Computed values

We ran SevenNet-0 (machine-learned potential) on Zn₆S₄TeSe [R3] and found that its volume is 22.2 Å³/atom.

When L12 Ag₃Au is calculated with PET-OMAD-S (machine-learned potential), the volume is 16.6 Å³/atom.

We ran PET-OMat-S (machine-learned potential) on S [Pm-3m] and found that its volume is 17.2 Å³/atom. Experimentally, S (Fddd) has a volume of 25.32 Å³/atom (diffraction).

When TcO2 [P21/c] is calculated with PBEsol, the volume is 10.4 Å³/atom.

When LaMnSi₂ [Cmcm] is calculated with SevenNet-l3i5 (machine-learned potential), the volume is 18.6 Å³/atom. As measured, it has a volume of 18.86 Å³/atom (293 K, diffraction).

We ran MACE-MPA-0 (machine-learned potential) on HfWO₄ [I-4m2] (remark: doubtful: it relaxed to a cell whose proportions differ from the given one's by over 8%) and found that its volume is 14.1 Å³/atom.

We ran SevenNet-0 (machine-learned potential) on MnPd₂Li [Fm-3m] and found that its volume is 14.4 Å³/atom.

When NaSb [P2₁/c] is calculated with PET-MAD-S 1.6+D3(BJ) (machine-learned potential), the volume is 28.4 Å³/atom. In the lab, it shows a volume of 29.80 Å³/atom (diffraction).